Computed values

PET-MAD-S 1.6 (machine-learned potential) predicts that Ti (Fm-3m) has a volume of 17.7 Å³ per atom. As measured, Ti (P63/mmc) has a volume of 17.64 Å³/atom (diffraction). MACE-MPA-0 (machine-learned potential) gives AuCuSn2 (P-3m1, no. 164) (+3% equibiaxial strain in (0001)) a volume of 22.4 Å³ per atom. DFT (PBEsol) predicts that ordered Sn0.5Ge0.25Si0.25 (P-4m2, no. 115) (pressurized to 6 GPa) has a volume of 25.4 Å³ per atom. DFT (PBEsol) gives MnFe2Ni9 (P4/mmm) a volume of 10.7 Å³ per atom. DFT (r2SCAN) gives SnHfSi2O8 (Imm2) (+0.8% biaxial strain in the (001) plane) a volume of 10.2 Å³ per atom. DFT (r2SCAN) predicts that ZrTa7C8 (P2/m, no. 10) (pressurized to 2.5 GPa) has a volume of 11.3 Å³ per atom. DFT (PBEsol) predicts that Y2O3 (P-421c) (+1.6% biaxial strain in the (110) plane) has a volume of 17.9 Å³ per atom. As measured, unstrained Y2O3 (Ia-3) has a volume of 14.87 Å³/atom (diffraction). PET-OMat-S (machine-learned potential) gives SrSn2Si2 (P-3m1, no. 164) a volume of 27.1 Å³ per atom. DFT (PBEsol) predicts that Cd3InAlO6 (R3m) has a volume of 13.7 Å³ per atom. MACE-MPA-0 (machine-learned potential) predicts that Hf2ZrSiO8 (Pmm2, no. 25) has a volume of 11.0 Å³ per atom. PET-OMat-S (machine-learned potential) gives NbRuRhCo (Pmmm, no. 47) (+1.5% equibiaxial strain in (001)) a volume of 14.2 Å³ per atom. GFN1-xTB (tight binding) predicts that Ga5AlP6 (P3m1, no. 156) has a volume of 22.3 Å³ per atom. DFT (r2SCAN) predicts that InGa2AlSb4 (R3m, no. 160) (-1.5% equibiaxial strain in (0001)) has a volume of 29.9 Å³ per atom. DFT (r2SCAN) predicts that VW2NbC4 (Pmm2) (at 5 GPa) has a volume of 10.3 Å³ per atom. DFT (PBEsol) gives CoCu (Pm-3m) (at 10 GPa) a volume of 10.4 Å³ per atom. DFT (LDA) gives ordered GaAs0.75P0.25 (P-43m, no. 215) a volume of 21.7 Å³ per atom. PET-OMAD-S (machine-learned potential) predicts that In2Ga5As7 (R3m, no. 160) (-1% equibiaxial strain in (0001)) has a volume of 23.9 Å³ per atom. DFT (PBEsol) gives ordered In0.5Al0.5N (I-42d, no. 122) (+2.4% equibiaxial strain in (001)) a volume of 12.9 Å³ per atom. PET-OMat-S (machine-learned potential) gives Ni3AgCuIn (P-6m2, no. 187) (pressurized to 5 GPa) a volume of 13.4 Å³ per atom. DFT (PBE) predicts that Al4Sb2AsP (P-42m, no. 111) has a volume of 26.0 Å³ per atom. PET-OMAD-S (machine-learned potential) predicts that TaNb3As2N2 (Cm) has a volume of 13.8 Å³ per atom. MACE-MPA-0 (machine-learned potential) gives BaAl2SnO6 (R32, no. 155) (pressurized to 1.5 GPa) a volume of 11.5 Å³ per atom. PET-OMat-S (machine-learned potential) gives MnVAsP (P3m1, no. 156) (pressurized to 1.5 GPa) a volume of 14.0 Å³ per atom. DFT (PBEsol) gives PbCd2S3 (Cmmm, no. 65) a volume of 24.2 Å³ per atom.